Simulation summary

r2SCAN predicts that trigonal Ca$_3$SnNb$_2$O$_9$ in P$\bar{3}$m1, #164 has an atomic volume of 12.9 Å³/atom.
PBEsol gives rhombohedral In$_4$AlP$_4$Sb in R3m, #160 (+1% uniaxial strain along [0001]) an atomic volume of 26.1 Å³/atom.
r2SCAN gives rhombohedral LiVSe$_2$ in R3m, #160 an atomic volume of 17.0 Å³/atom.
SevenNet-l3i5 (machine-learned potential) predicts that monoclinic CsLiO$_2$ in C2/c, #15 (remark: doubtful: it relaxed to a cell whose proportions differ from the given one's by over 8%) has an atomic volume of 21.7 Å³/atom.
Experimentally, Nb4N5 (I4/m) has a volume of 11.28 Å³/atom (diffraction). MACE-MPA-0 (machine-learned potential) gives tetragonal Nb$_4$N$_5$ in I4/m, #87 an atomic volume of 11.4 Å³/atom.
Experiment gives Ba2YNbO6 (Fm-3m) a volume of 14.99 Å³/atom (diffraction). PBEsol predicts that cubic BYNO in Fm$\bar{3}$m, #225 has an atomic volume of 14.8 Å³/atom.
PBEsol predicts that orthorhombic VPdCoNi in Pmmm, #47 has an atomic volume of 11.8 Å³/atom.
rev-vdW-DF2 predicts that NbWHf2Te8 in Pmm2 has an atomic volume of 28.0 Å³/atom.
BEEF-vdW gives rhombohedral Hf$_3$TiS$_8$ in R$\bar{3}$m, #166 an atomic volume of 23.8 Å³/atom.
Experimentally, C6H14O5 (C2) at ambient pressure has a volume of 7.92 Å³/atom (296 K, diffraction). HSE06+D3(BJ) predicts that monoclinic C$_6$H$_{14}$O$_5$ in C2, #5 (at 1.5 GPa) has an atomic volume of 7.2 Å³/atom.
Experiment gives C18H12N6NiS4 (P-1) at ambient pressure a volume of 12.39 Å³/atom (15 K, diffraction). LDA gives triclinic C$_{18}$H$_{12}$N$_6$NiS$_4$ in P$\bar{1}$, #2 (at 2 GPa) an atomic volume of 10.5 Å³/atom.
PET-MAD-S 1.6 (machine-learned potential) gives MgCdZnHgTe4 in Pmm2 (-2% uniaxial strain along [010]) an atomic volume of 32.9 Å³/atom.